r2SCAN+D3(BJ) predicts that InSe3Y (space group #160) has a hole mass (harmonic mean over directions) of 0.559 m_e, a shear modulus (Hill average) of 18.70 GPa, a Young's modulus (Hill average) of 47.67 GPa, an elastic constant C11 of 81.48 GPa and an elastic constant C12 of 27.67 GPa. r²SCAN predicts that Na2ScCoO4 (space group P2/m) has an energy of formation of -2.32 eV per atom. WC gives ZnSeO4 (zinc selenate) (space group #88) a theoretical band gap of 2.33 eV. rev-vdW-DF2 predicts that ReSe3TeV (space group #6) ((001)-plane biaxial strain: -1%) has a volume of 21.3 Å³ per atom. r²SCAN gives PbZrO3 (PZO) (space group #38) (uniaxially strained by -0.75% along [001]) a theoretical smallest direct gap of 3.353 eV. r²SCAN predicts that O4Sn2Zr (space group #135) (at the lattice parameters of Sn2TiO4) has an elastic constant C11 of 93.96 GPa, an elastic constant C12 of 106.6 GPa, an elastic constant C13 of 55.54 GPa, an elastic constant C33 of 221.0 GPa and an elastic constant C44 of -0.22 GPa. r²SCAN predicts that Pb4ZnSe5 (space group R-3m) has an energy of formation of -0.61 eV per atom. AM05 predicts that PbW3 (space group #223) has a density of states within about 0.2 eV of the Fermi level of 0.593 states/eV per atom. r²SCAN gives Mg2NiCu (space group Fm-3m) an elastic constant C44 of 72.38 GPa and a Poisson's ratio (Hill average) of 0.299. GGA-PBEsol predicts that CaGaPd (space group #14) ((100)-plane biaxial strain: +3%) has a volume of 20.7 Å³ per atom. WC gives As2CdK4 (space group #166) a theoretical smallest direct gap of 0.668 eV. r²SCAN predicts that Nb2Ru7 (space group #12) has a density of 11.06 g/cm³, a mean distance to the nearest neighbour of 2.521 Å, a lattice constant a of 4.681 Å, a lattice constant b of 9.085 Å, a lattice constant c of 6.728 Å and a β of the conventional cell of 110.3 °. PET-OMAD-S (machine-learned potential) predicts that ClHHfS (space group #160) (remark: doubtful: it includes the strain energy of another functional's geometry) has an energy of formation of -1.38 eV per atom. GGA-PBEsol gives CoFe5Ni2Pd2 (space group #123) ((001)-plane biaxial strain: +1%) a net moment of 1.74 μB per atom. GGA-PBEsol gives Ag2Au5Mg (space group #139) a lattice constant a of 4.033 Å, a lattice constant c of 16.53 Å, a density of 15.13 g/cm³ and a mean distance to the nearest neighbour of 2.852 Å. GGA-PBEsol predicts that FeV2InN (space group P4/mmm) has a volume of 12.1 Å³ per atom. MACE-MPA-0 (machine-learned potential) gives GePt3Sc (space group #99) a lowest optical phonon at the zone centre (negative if imaginary) of 81.93 cm⁻¹. Measurements on Y2C (R-3m) find a volume of 22.71 Å³/atom (diffraction). HSE predicts that Y2C (space group R-3m) has a volume of 23.1 Å³ per atom. MACE-MPA-0 (machine-learned potential) predicts that InCr5S8 (space group C2/m) has an energy of formation of -0.66 eV per atom. r²SCAN gives BaBi4CaSr2Zn2 (space group #8) (ε_biax = +3% in the (001) plane, all other strains zero) a mean distance to the nearest neighbour of 3.093 Å, a shortest distance from Ca to its first shell of neighbours of 3.191 Å and a longest distance from Ca to its first shell of neighbours of 3.467 Å. PBEsol+D3 gives CaNaP (space group #216) (remark: doubtful) a hole mass (harmonic mean over directions) of 3.256 m_e. HSE gives Li5PS (space group #123) a mean electron mass of 0.47 electron masses. TASK gives Pb3CdS2Se2 (space group R3m) (remark: doubtful) a mean electron mass of 0.26 electron masses. PET-OMAD-S (machine-learned potential) predicts that SbS2 (space group Pa-3) (remark: doubtful: it includes the strain energy of another functional's geometry) has an energy of formation of -0.02 eV per atom. r²SCAN predicts that TiVN2 (space group C2/m) (-0.75% uniaxial strain along [001]) has a longest distance from Ti to its first shell of neighbours of 2.128 Å and a mean transverse strain of 0.186 %. HSE predicts that CoMn5 (space group #38) has a theoretical band gap of 0.00 eV. HSE gives CoGaMg (space group #129) an energy of formation of -0.02 eV per atom. GGA-PBEsol predicts that Bi2WO6 (bismuth tungstate) (space group #41) ((001)-plane biaxial strain: -3%) has a hole mass (harmonic mean over directions) of 2.864 m_e, an energy relative to the unstrained cell of 15.29 meV/atom and a mean in-plane stress, positive in tension of -6.185 GPa. r²SCAN gives AgAlCd2Se4 (space group #1) a theoretical band gap of 0.69 eV. GGA-PBEsol gives InN2Ti7 (space group #225) a lowest optical phonon at the zone centre (negative if imaginary) of 94.98 cm⁻¹. PET-OMat-S (machine-learned potential) gives Si2Sr3Zn4 (space group #12) (under an applied pressure of 3 GPa) a volume of 23.2 Å³ per atom. r²SCAN gives Br6Rb3Sb (space group #225) a volume of 43.0 Å³ per atom.